DFT results

compound & space group & case & functional & remark & result & measured \\
\hline
LiCuIn$_{2}$S$_{4}$ (lithium copper indium sulfide) & I-4, no. 82 & - & DFT-PBE & - & theoretical density 3.949 g/cc; avg. NN distance r$_{NN}$ 2.391 Å; a-axis lattice constant 5.641 Å; c-axis lattice parameter 11.32 Å; mean distance between the sulfur site and the 4 closest atoms 2.447 Å & - \\
intermetallic MgCo$_{6}$Sn$_{6}$ & P6/mmm, no. 191 & - & DFT (r2SCAN) & - & theoretical density 8.815 g/cc; avg. NN distance r$_{NN}$ 2.623 Å; a-axis lattice constant 5.325 Å; c-axis lattice parameter 8.364 Å; avg. 1NN shell distance (Sn site) 2.661 Å & - \\
CsRbSnI$_{6}$ (cesium rubidium tin iodide) & P4/nmm, no. 129 & - & DFT-PBEsol & - & theoretical density 4.797 g/cc; avg. NN distance r$_{NN}$ 3.134 Å; a-axis lattice constant 8.173 Å; c-axis lattice parameter 11.38 Å & - \\
α-Sn & - & - & DFT-PBEsol & doubtful & theoretical density 5.626 g/cc & density 5.765 g/cm³ (diamond, 293 K) \\
PtS2 & Fd-3m & - & DFT-PBE & - & theoretical density 6.681 g/cc; avg. NN distance r$_{NN}$ 2.401 Å; a-axis lattice constant 10.10 Å; mean distance between the platinum site and the 6 closest atoms 2.401 Å & PtS2 (hexagonal, P-3m1): density 7.85 g/cm³ (298 K) \\
AuGaSSe & P-3m1, no. 164 & - & PBE+D3(BJ) & - & theoretical density 7.457 g/cc; avg. NN distance r$_{NN}$ 2.453 Å; a-axis lattice constant 3.523 Å; c-axis lattice parameter 15.65 Å; mean distance between the gold site and the 4 closest atoms 2.645 Å & - \\
CsMgF$_{3}$ (cesium magnesium fluoride) & Pm-3m, no. 221 & under biaxial strain of +0.8% in the (001) plane & DFT-PBEsol & - & theoretical density 4.851 g/cc; avg. NN distance r$_{NN}$ 2.261 Å; minimum first-shell coordination distance d$_{min}$ of Cs 2.952 Å; longest Cs–X distance (X = first-shell neighbor) 2.975 Å; relative change in the (001) interplanar spacing -0.732 % & - \\
La$_{2}$TiNiO$_{6}$ (lanthanum titanium nickel oxide) & P4/mmm, no. 123 & - & DFT-PBEsol & - & theoretical density 6.923 g/cc; avg. NN distance r$_{NN}$ 2.063 Å; a-axis lattice constant 3.871 Å; c-axis lattice parameter 7.688 Å; mean distance between the nickel site and the 6 closest atoms 1.936 Å & - \\
SrAg$_{4}$PBi & R3m, no. 160 & - & DFT-PBEsol & - & theoretical density 8.411 g/cc; avg. NN distance r$_{NN}$ 2.764 Å; a-axis lattice constant 4.581 Å; c-axis lattice parameter 24.74 Å; mean distance between the phosphorus site and the 10 closest atoms 2.927 Å & - \\
ordered Hf$_{0.5}$Zr$_{0.5}$O$_{2}$ & C2/c, no. 15 & - & DFT (LDA) & - & theoretical density 8.651 g/cc; avg. NN distance r$_{NN}$ 2.051 Å; a-axis lattice constant 7.091 Å; lattice parameter b 20.38 Å; c-axis lattice parameter 5.013 Å; ∠(a, c) of the conventional cell 135.0 degrees & - \\
CdPbSe$_{2}$ (cadmium lead selenide) & P4mm, no. 99 & - & r²SCAN+rVV10 & - & theoretical density 7.169 g/cc; avg. NN distance r$_{NN}$ 2.768 Å; a-axis lattice constant 5.268 Å; c-axis lattice parameter 3.986 Å; mean distance between the lead site and the 4 closest atoms 3.035 Å & - \\
KI (potassium iodide) & Pm-3m, no. 221 & under biaxial strain of +0.8% in the (110) plane & DFT-PBEsol & - & theoretical density 3.605 g/cc; avg. NN distance r$_{NN}$ 3.658 Å; minimum first-shell coordination distance d$_{min}$ of I 3.658 Å; longest I–X distance (X = first-shell neighbor) 3.694 Å; relative change in the (110) interplanar spacing -0.669 % & unstrained KI (cubic, Fm-3m): density 3.12 g/cm³ (298 K) \\
Pb$_{2}$CGe & P3m1, no. 156 & - & DFT-PBEsol & - & theoretical density 8.455 g/cc; avg. NN distance r$_{NN}$ 2.446 Å; a-axis lattice constant 4.046 Å; c-axis lattice parameter 13.83 Å; avg. 1NN shell distance (Pb site) 2.479 Å & - \\
Zr$_{2}$AlC MAX phase & - & - & DFT (r2SCAN) & - & theoretical density 5.287 g/cc; avg. NN distance r$_{NN}$ 2.486 Å; a-axis lattice constant 3.319 Å; c-axis lattice parameter 14.58 Å; mean distance between the aluminum site and the 12 closest atoms 3.187 Å & density 5.3 g/cm³ (theoretical density from lattice parameters), a = 3.323, c = 14.57 Å (powder XRD) \\
CuSnO2 & P4mm & - & PBE+D3(BJ) & doubtful & theoretical density 5.742 g/cc; c-axis lattice parameter 4.220 Å & - \\
NbSi$_{3}$C$_{2}$Ge$_{2}$ & Amm2, no. 38 & - & DFT-PBEsol & - & theoretical density 4.608 g/cc; avg. NN distance r$_{NN}$ 2.036 Å; a-axis lattice constant 3.675 Å; lattice parameter b 6.126 Å; c-axis lattice parameter 11.09 Å; mean distance between the niobium site and the 2 closest atoms 2.061 Å & - \\
Hf3O8 & Cmmm & - & DFT-PBE & - & theoretical density 7.108 g/cc; avg. NN distance r$_{NN}$ 2.072 Å; a-axis lattice constant 6.723 Å; c-axis lattice parameter 4.115 Å; avg. 1NN shell distance (Hf site) 2.124 Å & - \\
HfSiO$_{4}$ & Cmmm, no. 65 & - & DFT-PBEsol & - & theoretical density 7.414 g/cc; avg. NN distance r$_{NN}$ 1.848 Å; lattice parameter b 6.501 Å; c-axis lattice parameter 2.945 Å & HfSiO4 (hafnon, zircon type, I41/amd): density 7 g/cm³ \\
Pd2Au3Bi2Si3 & P2/m & - & DFT-PBEsol & - & theoretical density 11.27 g/cc; avg. NN distance r$_{NN}$ 2.557 Å; a-axis lattice constant 5.792 Å; lattice parameter b 3.742 Å; c-axis lattice parameter 9.337 Å; ∠(a, c) of the conventional cell 108.0 degrees & - \\
InGaAlSb$_{3}$ (indium gallium aluminum antimonide) & P3m1, no. 156 & - & DFT-PBE & - & theoretical density 4.955 g/cc; avg. NN distance r$_{NN}$ 2.727 Å; a-axis lattice constant 4.483 Å; c-axis lattice parameter 22.21 Å; mean distance between the antimony site and the 4 closest atoms 2.757 Å & - \\
intermetallic Al$_{2}$Ru & I4/mcm, no. 140 & under 9 GPa & DFT-PBEsol & - & theoretical density 5.501 g/cc; avg. NN distance r$_{NN}$ 2.478 Å; mean distance between the ruthenium site and the 10 closest atoms 2.543 Å & Al2Ru (Fddd) at ambient pressure: density 6.206 g/cm³ (X-ray) \\
Ga$_{2}$AlN$_{3}$ (gallium aluminum nitride) & P6$_{3}$mc, no. 186 & - & DFT-PBEsol & - & theoretical density 5.203 g/cc; avg. NN distance r$_{NN}$ 1.920 Å; a-axis lattice constant 3.160 Å; c-axis lattice parameter 15.39 Å & - \\
In$_{2}$AlP$_{2}$As & Imm2, no. 44 & - & DFT-PBEsol & - & theoretical density 4.454 g/cc; avg. NN distance r$_{NN}$ 2.441 Å; a-axis lattice constant 4.113 Å; lattice parameter b 12.28 Å; c-axis lattice parameter 5.810 Å; mean distance between the aluminum site and the 4 closest atoms 2.417 Å & - \\
ScYN$_{2}$ (scandium yttrium nitride) & C2/m, no. 12 & - & DFT-PBE & - & theoretical density 5.098 g/cc; avg. NN distance r$_{NN}$ 2.304 Å; a-axis lattice constant 11.06 Å; lattice parameter b 3.339 Å; c-axis lattice parameter 5.799 Å; ∠(a, c) of the conventional cell 100.1 degrees & - \\